crystal & symmetry & case & functional & remark & top optical phonon [cm⁻¹] & experimental value \\
\hline
A15 V3Ga & Pm-3n & +3% biaxial strain in the (001) plane & DFT-r2SCAN & without LO-TO splitting & 268 & - \\
Au$_{2}$AgZn & P4/mmm & under 8 GPa pressure & DFT-r2SCAN & without LO-TO splitting & 193 & - \\
Sn4AsSbBr2 & P2/m & on the lattice of Pb4AsSbBr2 & PET-OMat-S (machine-learned potential) & without LO-TO splitting & 124 & - \\
P2O2S & P-3m1 & - & MACE-MPA-0 (machine-learned potential) & doubtful: it relaxed to a cell whose proportions differ from the given one's by over 8%; without LO-TO splitting & 953 & - \\
BaLaZr2O5 & P4/mmm & - & DFT-PBEsol & without LO-TO splitting & 531 & - \\
wurtzite BeTe & P63mc & - & DFT-r2SCAN & without LO-TO splitting & 502 & BeTe (F-43m): highest zone-centre phonon = 461 cm⁻¹ (film, Raman scattering) \\
Ag3CeBi2 & P-3m1 & - & DFT-PBEsol & without LO-TO splitting & 131 & - \\
ScGaN$_{2}$ & Cm & - & DFT-r2SCAN & without LO-TO splitting & 706 & - \\
NaSrAt3 & P63/mmc & at 3 GPa & GAM & without LO-TO splitting & 182 & - \\
Ti$_{2}$Ga$_{3}$N$_{5}$ & Imm2 & using the Sc$_{2}$Ga$_{3}$N$_{5}$ cell parameters & DFT-r2SCAN & without LO-TO splitting & 610 & - \\
β-gallium nitride & - & +1.2% isotropic strain within the (110) plane & DFT-r2SCAN & without LO-TO splitting & 537 & unstrained GaN (F-43m): highest zone-centre phonon = 552 cm⁻¹ \\
LaPtCu$_{4}$ & F$\bar{4}$3m & - & DFT-HSE06 & without LO-TO splitting & 250 & - \\